tetragonal U3Si
functional: B3LYP
volume: 21.6 Å³/atom
observed: volume = 19.77 Å³/atom (diffraction)

YCd4O(BO3)3 [Cm]
functional: PBE+D3
volume: 12.1 Å³/atom
observed: volume = 11.94 Å³/atom (293 K, diffraction)

NiAs-type PtSn
functional: rev-vdW-DF2
volume: 20.5 Å³/atom
observed: volume = 19.91 Å³/atom (diffraction)

hexagonal Cs3As [#185]
functional: r2SCAN-L
volume: 47.5 Å³/atom
observed: volume = 46.77 Å³/atom (293 K, diffraction)

kagome-staircase Ni3V2O8
functional: revPBE
volume: 11.1 Å³/atom
observed: volume = 10.65 Å³/atom (diffraction)

CdI2-type MgI2
functional: HSE06+D3
volume: 32.3 Å³/atom
observed: volume = 34.18 Å³/atom (150 K, diffraction)

Na3WO4Cl [P4/nmm]
functional: PBE+D3
remark: D3 may have made this false
volume: 16.6 Å³/atom
observed: volume = 16.83 Å³/atom (293 K, diffraction)

double perovskite Ca2InNbO6
functional: HSE06+D3
volume: 12.1 Å³/atom
observed: volume = 12.52 Å³/atom (diffraction)